[B3LYP] alpha-Bi2O3 [P2_1/c], +0.8% biaxial strain in the (001) plane: calculated bandgap energy = 3.82 eV; vs lab value: unstrained Bi2O3 (α, monoclinic, P21/c): band gap = 2.8 eV
[PBEsol] BaPd2Au [R-3m]: calculated bandgap energy = 0.00 eV
[PBEsol+SOC] RuPt2 [C2/m]: calculated bandgap energy = 0.00 eV
[HSE06] CaRh2GeP [I4mm]: calculated bandgap energy = 0.00 eV
[vdW-DF-cx] VSn2Se6 [R-3] (remark: not the ground state; doubtful): calculated bandgap energy = 0.00 eV
[r2SCAN] delafossite PtCoO2, +1.5% shear strain between [0001] and [11-20]: calculated bandgap energy = 0.00 eV; vs lab value: unstrained PtCoO2 (delafossite 3R, R-3m): band gap = 0 eV (metallic, no gap)
[HSE06] ordered In0.125Ga0.375Al0.5As [R3m], on the lattice of InGa3Al4P8: calculated bandgap energy = 1.40 eV
[HSE06] In2Al5As4P3 [R3m], +0.5% biaxial strain in the (0001) plane: calculated bandgap energy = 1.64 eV
[DD-r2SCANH] vanadium molybdenum oxide (V2MoO8) [Cmm2]: calculated bandgap energy = 2.63 eV
[DSH] barium lanthanum tantalum oxide (Ba2LaTaO6) [R-3]: calculated bandgap energy = 6.37 eV
[HSE06] Mn2CoAl [F-43m]: calculated bandgap energy = 0.00 eV
[LDA] ordered Ga0.75Al0.25N [P-43m], +1.6% biaxial strain in the (001) plane: calculated bandgap energy = 2.28 eV; vs lab value: Ga0.75Al0.25N (alloy): optical gap = 4.2 eV (film, nanostructure, 10 K, approximate absorption edge, waveguide layer in GaN quantum dot heterostructure, photoluminescence excitation)
[PBEsol+D3(BJ)+SOC] NaLuTe2 [P-3m1]: calculated bandgap energy = 0.81 eV
[AM05] intermetallic CrPdNi4 [F-43m] (remark: not the ground state): calculated bandgap energy = 0.00 eV
[HSE06] In3As2N [Cmc2_1]: calculated bandgap energy = 0.41 eV
[r2SCAN] intermetallic W8Hg [I4/mmm], on the lattice of Ta8Hg: calculated bandgap energy = 0.00 eV
[PBEsol] silver lead bromide (AgPb2Br5) [C2/c], at 0.5 GPa: calculated bandgap energy = 1.75 eV
[HSE06] 2H-AgAlO2: calculated bandgap energy = 2.88 eV; vs lab value: AgAlO2 (β, cristobalite type): band gap = 2.83 eV
[PBEsol] ordered NaBr0.5Cl0.5 [P4/mmm]: calculated bandgap energy = 4.45 eV
[B3LYP] ordered Sn0.5Si0.5PbO4 [C2/m]: calculated bandgap energy = 1.48 eV
[HSE03+SOC] HfZr3CN2 [Imm2], on the lattice of HfNb3CN2: calculated bandgap energy = 0.00 eV
[vdW-DF-cx] GeF4 [I-43m]: calculated bandgap energy = 5.05 eV
[N12-SX] ordered Mg0.75Zn0.25O [Pm-3m], -1% biaxial strain in the (001) plane: calculated bandgap energy = 4.20 eV
[PBEsol] In2B3P3As2 [R3m]: calculated bandgap energy = 0.00 eV
[HSE06] B4P2AsSb [P-4m2]: calculated bandgap energy = 1.38 eV
[HSE06] europium manganese antimonide (EuMn2Sb2) [P-3m1] (remark: not the ground state): calculated bandgap energy = 0.00 eV
[HSE06] ordered GaP0.5As0.5 [C2/m]: calculated bandgap energy = 1.10 eV; vs lab value: GaP0.5As0.5 (alloy, F-43m): band gap = 2.05 eV
[PBEsol] tin lead silicide (SnPbSi) [P3m1], on the lattice of SnGeSi: calculated bandgap energy = 0.00 eV
[HISS] BeZnGe2Bi4 [I-4]: calculated bandgap energy = 0.00 eV
[r2SCAN+D4] ordered Mg0.2Zn0.8Se [I-4m2], -4.5% biaxial strain in the (001) plane: calculated bandgap energy = 2.12 eV
[DD-PBE0] BeZn2SSe2 [Imm2]: calculated bandgap energy = 3.25 eV
[HISS] intermetallic Nb4Au3 [P6/mmm]: calculated bandgap energy = 0.00 eV